Computed values

With PBEsol, we obtain for anatase-type tin(IV) oxide (-3% biaxial strain in the (100) plane) an E(ε) − E(0) of 26.31 meV/atom and a mean biaxial stress (tension positive) of -10.46 GPa.
Measurements on unstrained PbS (rocksalt, Fm-3m) find a smallest direct gap of 0.41 eV (300 K). Calculations on galena (PbS) in Fm-3m (+4.5% uniaxial strain along [110], other dimensions held) with GW (G₀W₀@LDA) yield a computed minimum direct band gap of 0.972 eV.
With PBEsol, we obtain for Ga3Al3As5Sb in P3m1 a single-crystal elastic constant C44 of 34.01 GPa, a ν (Hill average) of 0.262, a theoretical Vickers hardness (H_v, empirical model) of 5.652 GPa, a longitudinal wave speed c_L in a polycrystal of 5.031 km s⁻¹, a polycrystalline transverse sound velocity of 2.856 km s⁻¹ and a θ_D from the mean sound velocity of 329.0 K.
With LDA, we obtain for hcp aluminium (+3% shear strain between [1-100] and [11-20]) (remark: doubtful: the differences between the cells may be largely numerical noise or rounding) a D(E) averaged from about 0.2 eV below to about 0.2 eV above E_F of 0.415 states/eV per atom and a Fermi-surface average of v_F of 14.97 10⁵ m/s.
With PBE+D3(BJ), we obtain for cinnabar-type mercury(II) selenide in P3_221 (+2.25% biaxial strain in the (0001) plane, other dimensions held) an E(ε) − E(0) of 4.062 meV/atom and a mean biaxial stress (tension positive) of 1.024 GPa.
With PBE+D3(BJ), we obtain for AuGaSe2 in P-6m2 a D(E) averaged from about 0.4 eV below to about 0.4 eV above E_F of 0.616 states/eV per atom.
With PBE, we obtain for Pb2TiMnO6 in P4/mmm a ΔH_f of -1.80 eV/atom.
In the lab, HfO2 (P21/c) shows a band gap of 5.9 eV. With mBJ, we obtain for monoclinic hafnium(IV) oxide a computed band gap E_g of 5.68 eV.
With PBEsol, we obtain for BST 50/50 (BaSrTi2O6) in Cm (-1% biaxial strain in the (001) plane) a cell parameter a of 5.523 angstrom, a lattice constant b of 5.514 angstrom, a c lattice constant of 7.981 angstrom, a volumetric mass density of 5.694 g/cm^3, a mean NN distance of 2.066 angstrom and a smallest first-neighbour distance of strontium of 2.676 angstrom.
With optB88-vdW, we obtain for CuSb2GaTe5 in P3m1 a computed band gap E_g of 0.00 eV.
Calculations on ZnPbS2 in P4mm (at 4 GPa) with LDA (VWN) yield a Fermi-surface average of v_F of 4.992 10⁵ m/s.
Calculations on delafossite AuAlO2 in R-3m with SevenNet-0 (machine-learned potential) yield a lowest q = 0 optical phonon frequency ν_opt (minus sign if imaginary) of 100.8 1/cm.
With PBE, we obtain for TiNbMo2 in Fm-3m an average volume per atom of 16.3 Å3/atom.
With PBEsol, we obtain for In4Ga3PAs6 in R3m (-0.5% uniaxial strain along [0001]) an average volume per atom of 25.9 Å3/atom.
With HSE06@PBE, we obtain for a 2D form of GeSSe a computed minimum direct band gap of 1.401 eV.
Calculations on ordered Sn1.5Ge2.5C in Imm2 (-3% biaxial strain in the (001) plane) with PBE (remark: doubtful: the k-mesh, or the interpolation on it, may be too coarse) yield a D(E) averaged from about 0.2 eV below to about 0.2 eV above E_F of 0.201 states/eV per atom.
With MACE-MPA-0+D3(BJ) (machine-learned potential), we obtain for BiSb3SeTe5 in R3m a ΔH_f of -0.20 eV/atom.
With PBE, we obtain for Ga3InN4 in Cm a volumetric mass density of 6.170 g/cm^3, a mean NN distance of 1.990 angstrom, a cell parameter a of 12.20 angstrom, a lattice constant b of 3.302 angstrom, a c lattice constant of 5.742 angstrom and a ∠(a, c) of the conventional cell of 117.8 deg.
Calculations on Cd2Sn2AsP3 in Fmm2 with PET-OMAD-S (machine-learned potential) yield an average volume per atom of 25.7 Å3/atom.
With PBE, we obtain for SmY2CrCo in Pnnm a cell parameter a of 9.737 angstrom, a lattice constant b of 13.21 angstrom and a c lattice constant of 3.762 angstrom.
In experiments on LaPd5 (P6/mmm), the volume is 17.97 Å³/atom (diffraction). Calculations on LaPd5 in P6/mmm with r2SCAN yield an average volume per atom of 18.5 Å3/atom.
With MACE-MPA-0 (machine-learned potential), we obtain for SrCrO4 in I41/amd a single-crystal elastic constant C44 of 20.44 GPa, a ν (Hill average) of 0.374, a longitudinal wave speed c_L in a polycrystal of 4.658 km s⁻¹, a polycrystalline transverse sound velocity of 2.087 km s⁻¹ and a θ_D from the mean sound velocity of 277.2 K.
With PBEsol, we obtain for Ta2NbN3 in Pmm2 a ΔH_f of -1.37 eV/atom.
With mBJ, we obtain for LiAlW2O8 in P2 (remark: doubtful) an average electron effective mass of 4.59 m0.